First-principles data

We ran WC on a sheet of TaS2 (R-3m) (5 layers) and found that its work function is 5.14 eV. Experimentally, TaS2 (P63/mmc) has a work function of 5.6 eV.
When the hexagonal Ni2AsSb (11-20) surface (No. 187) (thickness t = 5.6 Å) is calculated with PBEsol, the work function is 4.73 eV.
We ran PBE on P substituting for Te (site 1 of 6) in a sheet of BiSb3Te6 (1 in 12) (remark: doubtful) and found that its work function is 5.07 eV.
When a nanosheet of rhombohedral TiFeI6 (No. 146) (1L nanosheet) is calculated with rVV10, the work function is 5.31 eV.
We ran LDA on the B20 MnSi (001) surface (No. 198) (thickness t = 4.5 Å) and found that its work function is 4.42 eV.
We ran PBE+D3(BJ) on a sheet of HfZrSe2Te2 (Pm) (1 layer) and found that its work function is 4.80 eV.
When the L10 NiCu (110) surface (thickness t = 7.1 Å) is calculated with r2SCAN, the work function is 4.81 eV.
When the orthorhombic Sc2Ta2GaAs (110) surface (No. 22) (thickness t = 11.4 Å) is calculated with r2SCAN, the work function is 3.61 eV.
When the (110) surface of VMoNi4 (C2/m) (4.9 Å film) is calculated with PBE, the work function is 4.38 eV.
When the (101) surface of anti-ThCr2Si2-type Ce2BiO2 (I4/mmm) (7.7 Å film) is calculated with PBE, the work function is 2.25 eV.
We ran PBEsol on the orthorhombic Ni2GeSi (010) surface (No. 26) (thickness t = 16.9 Å) and found that its work function is 4.44 eV.
When the orthorhombic MnCoPdNi (110) surface (No. 25) (thickness t = 6.3 Å) is calculated with PBEsol, the work function is 4.86 eV.
When the rhombohedral VMoC2 (10-10) surface (No. 166) (thickness t = 4.3 Å) is calculated with PBEsol, the work function is 4.50 eV.
When the orthorhombic Nb2WMo (010) surface (No. 35) (thickness t = 9.2 Å) is calculated with PBE, the work function is 4.55 eV.
When the Cu (311) surface (thickness t = 10.7 Å) is calculated with PBE, the work function is 4.10 eV. In the lab, it shows a work function of 4.42 eV ((311) face).
We ran r2SCAN on the (010) surface of Ag2CuSn (P21/m) (9.3 Å film) and found that its work function is 4.52 eV.
When the tetragonal Mg2PdZn (110) surface (No. 123) (thickness t = 9.1 Å) is calculated with revPBE, the work function is 3.41 eV.
We ran PBEsol on the orthorhombic Ta2W2CN3 (100) surface (No. 44) (thickness t = 5.8 Å) and found that its work function is 4.58 eV.
When the orthorhombic AlGaP2 (001) surface (No. 59) (thickness t = 14.4 Å) is calculated with PBEsol, the work function is 4.93 eV.
We ran PBEsol on the (10-10) surface of PtTe2 (P-3m1) (14.0 Å film) and found that its work function is 4.85 eV. Measurements on PtTe2 (1T, P-3m1) find a work function of 4.65 eV (single crystal, (001) face, ultraviolet photoelectron spectroscopy).
We ran LDA on the monoclinic ReGe2 (100) surface (No. 12) (thickness t = 12.0 Å) and found that its work function is 4.91 eV.
We ran r2SCAN on the orthorhombic W3Mo (010) surface (No. 71) (thickness t = 6.7 Å) and found that its work function is 4.88 eV.
We ran r2SCAN on the hexagonal LaYAl6 (11-20) surface (No. 187) (thickness t = 6.4 Å) and found that its work function is 3.57 eV.
We ran LDA on the monoclinic MnFe2CoNi2 (001) surface (No. 10) (thickness t = 6.1 Å) and found that its work function is 5.06 eV.
When a neutral niobium-site vacancy in a sheet of PdNb2S6 (27-atom supercell) is calculated with PBEsol, the work function is 5.22 eV.
When the orthorhombic IrCo2Ni (110) surface (No. 47) (thickness t = 4.2 Å) is calculated with r2SCAN (remark: not the ground state), the work function is 5.08 eV.
When the hexagonal close-packed Rh (10-11) surface (thickness t = 8.3 Å) is calculated with PBE, the work function is 5.10 eV. As measured, Rh (Fm-3m) has a work function of 4.65 eV (mean of literature values, surface cleanliness less certain).
We ran LDA on a nanosheet of monoclinic Zr2Se3Te (No. 8) (1L nanosheet) and found that its work function is 5.20 eV.
We ran PBEsol on the (110) surface of beta-brass (CuZn) (Pm-3m) (8.2 Å film) and found that its work function is 4.76 eV.
When the orthorhombic FeNiB2 (010) surface (No. 31) (thickness t = 15.2 Å) is calculated with LDA (remark: doubtful), the work function is 4.79 eV.
When the rutile RuO2 (001) surface (thickness t = 10.8 Å) is calculated with PBE, the work function is 4.36 eV. Experimentally, RuO2 (P42/mnm) has a work function of 4.8 eV.
We ran PBEsol on the cubic RuAg2 (111) surface (No. 225) (thickness t = 3.6 Å) and found that its work function is 4.60 eV.